Simulation summary

RbNaLiH3 (Imm2) by DD-RSH-CAM+SOC => theoretical band gap 5.21 eV
MoCrLa$_2$O$_8$ (C2), uniaxial strain ∥ [001]: +3%, transverse dimensions constant by AM05 => theoretical band gap 0.00 eV
hexagonal digallium trisulfide (P6$_1$), +2% (11$\bar{2}$0) biaxial strain by HSE06 hybrid DFT => theoretical band gap 2.85 eV; vs experiment: unstrained Ga2S3 (Cc): band gap = 3.2 eV
In2Ga2STeSe2 (Pm) by LDA+SOC => theoretical band gap 0.32 eV
Ba2PtZn (Amm2), on the lattice of Sr2PtZn by HSE06 hybrid DFT => theoretical band gap 0.00 eV
Zn$_2$SeTe (P3m1) by HSE06 hybrid DFT => theoretical band gap 1.56 eV; vs experiment: ZnSe0.5Te0.5 (alloy, F-43m): band gap = 2.3 eV
InCrCu$_2$O$_4$ (C2/m) by HSE06 hybrid DFT (remark: not the ground state) => theoretical band gap 2.20 eV
VCs$_2$I$_3$F (Immm), uniaxial strain ε = +3% along [010] by HISS => theoretical band gap 4.00 eV
monoclinic Cu2GeS3 (Cc), +1.5% biaxial strain in the (001) plane, other dimensions held by HSE06 hybrid DFT => theoretical band gap 1.27 eV; vs experiment: unstrained Cu2GeS3 (Cc): band gap = 1.59 eV (exciton photoluminescence)
Nb$_2$LuLaO$_8$ (I$\bar{4}$) by DFT (PBEsol) => theoretical band gap 3.90 eV
GaScY (P4/nmm), constrained to the YScSn lattice by vdW-DF-cx => theoretical band gap 0.00 eV
SnCu$_2$Cl$_6$ (R3), +3% (0001) biaxial strain by HSE06+D3(BJ) => theoretical band gap 2.38 eV
HfSc$_2$CaO$_6$ (R$\bar{3}$) by r2SCAN meta-GGA => theoretical band gap 5.04 eV
GaInSc$_4$C$_2$ (P$\bar{6}$m2) by HSE06 hybrid DFT => theoretical band gap 0.00 eV
AlGaCaSe$_2$S$_2$ (P2$_1$), +1.6% (010) biaxial strain by HSE06 hybrid DFT => theoretical band gap 2.38 eV
MoNbSi$_4$ (P4/mmm) by HSE06 hybrid DFT => theoretical band gap 0.00 eV